Simulation summary

triclinic C7H10CuN2O6 (space group P-1)
functional: r²SCAN+rVV10 shifted to the HSE06 gap
index of refraction at 589 nm along a principal axis tilted 18° from a: 1.60
refractive index at 589 nm nearly normal to the ab plane: 2.17
real part of the refractive index at 589 nm with the electric field 28° off the b axis: 2.25

orthorhombic yttrium orthovanadate (space group Cmcm)
functional: r²SCAN shifted to the HSE06 gap
refractive index for 589 nm light polarised parallel to the a-axis: 1.95
real part of the refractive index for E ∥ b at 589 nm: 1.97
nc(589 nm): 2.03
measured: YVO4 (I41/amd): refractive index 1.9573 (at 1064 nm, in the basal plane, minimum deviation); YVO4 (tetragonal, I41/amd): refractive index 2.168 (single crystal, at 1060 nm, along c)

monoclinic C10H18P2Pb (space group C2/c)
functional: r²SCAN+rVV10 shifted to the HSE06 gap
refractive index (589 nm, nearly ⊥ bc plane): 1.95
index of refraction at 589 nm for light polarized 8° from the c-axis: 2.14
real part of the refractive index for E ∥ b at 589 nm: 2.34

rhombohedral C9H12F9OP (space group R3c)
functional: r²SCAN+rVV10 shifted to the HSE06 gap
ordinary index no at 589 nm (E ⊥ c): 1.50
nc(589 nm): 1.51

monoclinic Br6RbSrTi (space group Cc)
functional: r²SCAN+U+rVV10 shifted to the HSE06 gap
nc(589 nm): 1.92
real part of the refractive index for E ∥ b at 589 nm: 1.94
refractive index for 589 nm light polarised parallel to the a-axis: 1.96

Ti2Ni2InSb (space group I-42d)
functional: r²SCAN shifted to the HSE06 gap
ordinary index no at 589 nm (E ⊥ c): 4.61
nc(589 nm): 4.50

triclinic F6Na4O2 (space group P-1)
functional: r²SCAN shifted to the HSE06 gap
real part of the refractive index at 589 nm with the electric field 55° off the b axis: 1.26
index of refraction at 589 nm for light polarized 15° from the c-axis: 2.99
index of refraction at 589 nm along a principal axis tilted 28° from a: 3.18

monoclinic Br2EuH2O2Pb (space group Cm)
functional: r²SCAN shifted to the HSE06 gap
index of refraction at 589 nm along a principal axis tilted 15° from a: 1.80
real part of the refractive index for E ∥ b at 589 nm: 1.92
index of refraction at 589 nm for light polarized 13° from the c-axis: 1.99

tetragonal CsGa3 (space group I-4m2)
functional: r²SCAN shifted to the HSE06 gap
ordinary index no at 589 nm (E ⊥ c): 3.85
nc(589 nm): 5.45

C24H12B2N4O4 (space group P-1)
functional: r²SCAN+rVV10 shifted to the HSE06 gap
index of refraction at 589 nm for light polarized 6° from the c-axis: 1.70
index of refraction at 589 nm along a principal axis tilted 15° from a: 2.05
real part of the refractive index at 589 nm with the electric field 37° off the b axis: 5.02

orthorhombic calcium borohydride diammoniate (space group Pbcn)
functional: r²SCAN+rVV10 shifted to the HSE06 gap
refractive index for 589 nm light polarised parallel to the a-axis: 1.61
real part of the refractive index for E ∥ b at 589 nm: 1.61
nc(589 nm): 1.60

triclinic C13H11CuN3O5S (space group P1)
functional: r²SCAN+rVV10 shifted to the HSE06 gap
refractive index for 589 nm light polarised parallel to the a-axis: 1.64
real part of the refractive index at 589 nm with the electric field 7° off the b axis: 1.84
refractive index at 589 nm nearly normal to the ab plane: 1.93

monoclinic Br5La2 (space group P21/m)
functional: r²SCAN+rVV10 shifted to the HSE06 gap
index of refraction at 589 nm for light polarized 45° from the c-axis: 1.91
real part of the refractive index for E ∥ b at 589 nm: 2.00
index of refraction at 589 nm along a principal axis tilted 44° from a: 2.02

BaSmCuSe2S (space group Cmcm)
functional: r²SCAN+rVV10 shifted to the HSE06 gap
refractive index for 589 nm light polarised parallel to the a-axis: 2.79
real part of the refractive index for E ∥ b at 589 nm: 2.70
nc(589 nm): 2.75

triclinic MnMoO6Sr2 (space group P1)
functional: r²SCAN+U shifted to the HSE06 gap
index of refraction at 589 nm for light polarized 53° from the c-axis: 1.84
real part of the refractive index at 589 nm with the electric field 50° off the b axis: 1.90
index of refraction at 589 nm along a principal axis tilted 36° from a: 2.47

FrOsF6 (space group R-3m)
functional: r²SCAN shifted to the HSE06 gap
ordinary index no at 589 nm (E ⊥ c): 1.58
nc(589 nm): 1.59